Computed values

Crystal & Space group & Functional & Result & experiment \\
\hline
AgAlSeS & #24 & rMS-RPBEl & calculated band gap 1.9 eV & - \\
TlNbOBr4 & C2 & r²SCAN+rVV10 & lattice constant a 13.06 Å; lattice constant b 3.970 Å; lattice constant c 7.655 Å; density 5.556 g/cm³; mean distance to the nearest neighbour 2.439 Å; β of the conventional cell 107.6 ° & a = 13.049, b = 4.027, c = 7.706 Å (crystal structure determination, on the paper's own axes) \\
TiPdB & #164 & DFT (PBEsol) & elastic constant C33 369.1 GPa; elastic constant C44 72.91 GPa; Drude plasma energy (mean over directions) 5.054 eV; Drude plasma energy (in the basal plane) 6.051 eV; Drude plasma energy (along c) 1.843 eV; resistivity times mean free path, ρλ (mean over directions) 11.20 10⁻¹⁶ Ω m² & - \\
ordered Cd$_{0.75}$Zn$_{0.25}$Te & #156 & HISS & calculated band gap 2.0 eV & - \\